DFT results

| crystal | symmetry | system | theory | remark | result | expt. |
|---|---|---|---|---|---|---|
| Sr2CaSn3O9 | Pm | - | PBEsol | - | direction-averaged hole mass mh (harmonic mean) 2.461 m_0 | - |
| Na3Ba3As2Bi | P-62m | pressurized to 1.5 GPa | SCAN | - | direction-averaged hole mass mh (harmonic mean) 0.283 m_0 | - |
| LiAg2SbCl6 | R3 | - | PBEsol | doubtful | direction-averaged hole mass mh (harmonic mean) 1.967 m_0 | - |
| Mg4HgPbSe4Te2 | Cm | - | PBEsol | - | direction-averaged hole mass mh (harmonic mean) 0.938 m_0 | - |
| BeZnSn2As4 | I-42m | - | SCAN | - | direction-averaged hole mass mh (harmonic mean) 0.085 m_0 | - |
| 2H-CuAlO2 | P63/mmc | +0.8% uniaxial strain along [11-20] | r2SCAN+D3(BJ) | doubtful | direction-averaged hole mass mh (harmonic mean) 8.976 m_0 | unstrained CuAlO2 (delafossite 3R, R-3m): hole mass 0.6 m_e (single crystal, in the basal plane, 300 K, ARPES) |
| C4H10F4GeS2 | P21/c | at 6 GPa | rVV10 | doubtful | direction-averaged hole mass mh (harmonic mean) 6.627 m_0 | - |
| CdAl2O4 | Imma | biaxially strained by +1.5% in the (001) plane | r2SCAN+SOC | - | direction-averaged hole mass mh (harmonic mean) 1.112 m_0; strain energy 3.949 meV per atom; average in-plane stress (σxx + σyy)/2 (tensile > 0) 3.896 GPa | - |
| YScSe2O6F2 | Pm | biaxially strained by +1.6% in the (010) plane | TASK | doubtful | direction-averaged hole mass mh (harmonic mean) 2.464 m_0 | - |
| ordered RbMg0.5Cd0.5F3 | Fm-3m | biaxially strained by -2% in the (001) plane | r²SCAN | doubtful: two programs disagree under PBEsol | direction-averaged hole mass mh (harmonic mean) 6.396 m_0 | - |
| C3H20N4O10 | Fmm2 | pressurized to 2 GPa | r2SCAN+D3(BJ)-ATM | doubtful | direction-averaged hole mass mh (harmonic mean) 5.433 m_0 | - |
| C6H6Te6 | P2_1/c | - | HSE06+D3(BJ) | doubtful | direction-averaged hole mass mh (harmonic mean) 1.145 m_0 | - |
| Ta2SnO6 | C2/m | biaxially strained by -1.6% in the (001) plane | PBEsol | - | direction-averaged hole mass mh (harmonic mean) 1.700 m_0; strain energy 5.508 meV per atom; average in-plane stress (σxx + σyy)/2 (tensile > 0) -3.613 GPa | - |
| chloranil (C6Cl4O2) | - | - | HSE06+D3(BJ) | doubtful | direction-averaged hole mass mh (harmonic mean) 2.633 m_0 | - |
| α-Ga2O3 | - | - | PBEsol | - | direction-averaged hole mass mh (harmonic mean) 1.361 m_0 | - |
| Rb2CaBr4 | I4/mmm | - | PBEsol | - | direction-averaged hole mass mh (harmonic mean) 1.946 m_0; G_Hill 7.29 GPa; E_Hill 19.08 GPa; elastic constant C11 38.19 GPa; elastic constant C12 4.05 GPa | - |
| PbMg2Se2Te | Immm | - | GLLB-SC | - | direction-averaged hole mass mh (harmonic mean) 0.164 m_0 | - |
| Sc2GaAlN4 | P4mm | - | r²SCAN | - | direction-averaged hole mass mh (harmonic mean) 0.389 m_0 | - |
| scheelite-type BaWO4 | I41/a | +4.5% shear strain between [001] and [110] | PBEsol | doubtful | direction-averaged hole mass mh (harmonic mean) 2.847 m_0 | - |
| C6H4F8N2O6 | P-1 | - | HISS | doubtful | direction-averaged hole mass mh (harmonic mean) 6.238 m_0 | - |
| ordered Rb2Na0.5Li0.5BP2 | Cm | - | r²SCAN | - | direction-averaged hole mass mh (harmonic mean) 1.273 m_0; median optical transition energy 4.660 eV | - |
| C2H8ClN5O | P-1 | -1.5% [001] uniaxial strain | optB86b-vdW | - | direction-averaged hole mass mh (harmonic mean) 3.890 m_0 | - |
| γ-GaSe | R3m | +1.5% [11-20] uniaxial strain, lateral dimensions fixed | rev-vdW-DF2 | - | direction-averaged hole mass mh (harmonic mean) 0.166 m_0; strain energy 1.360 meV per atom; uniaxial stress (tension positive) 1.296 GPa | GaSe (phase not stated): hole mass 0.5 m_e (density-of-states, approximate value, p-type, Hall constant) |
| In4SiO8 | C2/m | pressurized to 4 GPa | PBEsol | doubtful | direction-averaged hole mass mh (harmonic mean) 3.550 m_0 | - |